Simulation summary

Measurements on Co (P63/mmc) find an ordered moment of 1.71 μB (powder, for Co). Within B3LYP, hcp cobalt (P6_3/mmc) is found to have a spin moment of Co of 1.98 μB. Experimentally, Co2B (I4/mcm) has an ordered moment of 0.81 μB (single crystal, for Co, magnetometry). Within r²SCAN, tetragonal dicobalt boride (I4/mcm) is found to have a spin moment of Co of 1.43 μB.